Computed values

Q: What does HSE06 hybrid DFT give for MgCdAt4 [I-4] (SL with (m, n) = (3, 3))?
A: The volume per atom is 49 Å^3/atom.

Task: estimate the HSE06+D3 result for a sheet of BSe.
Answer: calculated minimum direct energy gap 4.289 eV

Task: estimate the SevenNet-0 (machine-learned potential) result for SrNi2GaSi [P4/nmm].
Answer: volume per atom 17 Å^3/atom

Task: estimate the rev-vdW-DF2 result for Sn2Bi2Te3Se3 [P-1] (SL with (m, n) = (2, 2)).
Answer: volume per atom 31 Å^3/atom

Q: What does rSCAN give for HfSc2Au [P4/mmm]?
A: The N(E) within ~0.4 eV of EF is 1.058 states/eV per atom.

Task: estimate the HSE06 hybrid DFT result for CdSiN2 [I-42d].
Answer: calculated band gap Eg 3.1 eV

Q: What does WC give for Na2ZnFeF6 [C2/m] (SL with (m, n) = (1, 1)) (remark: doubtful: it includes the strain energy of another functional's geometry)?
A: The formation energy is -2.6 eV per atom.

Q: What does DFT (PBEsol) give for Ni3Sb [Pm-3m]?
A: The volume per atom is 12 Å^3/atom.
When Ni3Sb (Pmmn) is measured, the volume is 13.02 Å³/atom (diffraction).

Q: What does PET-OMat-S (machine-learned potential) give for Ta2AsP [Pmm2] (2 + 2 superlattice)?
A: The volume per atom is 17 Å^3/atom.

Task: estimate the SevenNet-0 (machine-learned potential) result for Li2Lu2Pd2SiGe [P3m1] (SL with (m, n) = (3, 3)).
Answer: bulk modulus 88 GPa

Q: What does DFT-LDA give for Ir2TeSeF2 [P3m1] (SL with (m, n) = (1, 1)) (remark: doubtful: it includes the strain energy of another functional's geometry)?
A: The formation energy is -0.6 eV per atom.

Task: estimate the r2SCAN meta-GGA result for L12 TiPt3 [Pm-3m].
Answer: formation energy -0.9 eV per atom

Q: What does r2SCAN meta-GGA give for Pt2Co3Cu3 [R-3m] (SL with (m, n) = (2, 2))?
A: The N(E) within ~0.4 eV of EF is 0.639 states/eV per atom, the spin polarization ratio near the Fermi energy is -55.54 % and the largest local spin magnetic moment μ_spin is 2.014 μ_B.

Task: estimate the DFT (PBEsol) result for MgAt2 [I-42d].
Answer: formation energy -0.9 eV per atom

Q: What does DFT (PBEsol) give for A15 V3Ir [Pm-3n]?
A: The N(E) within ~0.4 eV of EF is 0.814 states/eV per atom.

Q: What does DFT (PBEsol) give for Au [P6/mmm]?
A: The volume per atom is 19 Å^3/atom.
In experiments on Au (Fm-3m), the volume is 16.96 Å³/atom (diffraction).